{"formula": "B19 IrW", "xc": "RPA@r2SCAN", "formation energy [eV per atom]": -0.31}
{"formula": "GaAl2P2Sb", "sg": "Imm2", "xc": "GW (G₀W₀@r2SCAN)", "calculated band gap [eV]": 1.68}
{"formula": "γ-Ge3N4", "case": "+1.5% [111] uniaxial strain", "xc": "GGA-PBEsol", "lowest optical phonon at the zone centre (negative if imaginary) [cm⁻¹]": 144.5, "mean electronic relative permittivity": 7.046, "long-wavelength refractive index (mean over directions)": 2.654, "birefringence (extraordinary less ordinary index)": 0.032, "experiment": "unstrained Ge3N4 (Fd-3m): refractive index 2.4 (Brillouin scattering combined with laser ultrasonics)"}
{"formula": "SrGeF6", "sg": "Fm-3m", "case": "+2.4% biaxial strain in the (111) plane", "xc": "r²SCAN", "energy relative to the unstrained cell [meV/atom]": 2.279, "mean in-plane stress, positive in tension [GPa]": 0.832}
{"formula": "Al3BN2P2", "sg": "Pm", "xc": "HSE06", "remark": "doubtful: it includes the strain energy of another functional's geometry", "formation energy [eV per atom]": -0.76}
{"formula": "Ge3O8Ti", "sg": "#47", "xc": "r²SCAN", "volume [Å³ per atom]": 9.6}
{"formula": "zinc-blende MgSe", "xc": "LDA", "calculated band gap [eV]": 2.53, "experiment": "band gap 4.0 eV (zincblende)"}
{"formula": "NaRhSe2", "sg": "#164", "xc": "GGA-PBEsol", "formation energy [eV per atom]": -0.71}
{"formula": "BaRh3Sn2", "sg": "#191", "xc": "PBEsol+DMFT", "calculated band gap [eV]": 0.00}
{"formula": "HfO6Pd2", "sg": "#162", "xc": "AM05+U", "remark": "doubtful", "mean electronic relative permittivity": 10.12, "long-wavelength refractive index (mean over directions)": 3.182}
{"formula": "CrNi5", "sg": "P4/mmm", "xc": "GGA-PBEsol", "net magnetic moment [μB per atom]": 0.35}
{"formula": "CaIr2As2", "sg": "I4/mmm", "xc": "r²SCAN", "formation energy [eV per atom]": -0.63}
{"formula": "Cd2O6SrW", "sg": "#12", "xc": "PET-OMAD-S+D3(BJ) (machine-learned potential)", "remark": "without LO-TO splitting", "highest zone-center phonon frequency [cm⁻¹]": 798}
{"formula": "Ti2VSi3", "sg": "Amm2", "case": "at 4 GPa", "xc": "LDA", "density of states within about 0.2 eV of the Fermi level [states/eV per atom]": 0.643}
{"formula": "AuBa2Sb", "sg": "#123", "xc": "PET-OMat-S (machine-learned potential)", "volume [Å³ per atom]": 36.3}
{"formula": "HgMg3STe3", "sg": "#38", "xc": "TASK", "calculated band gap [eV]": 1.58}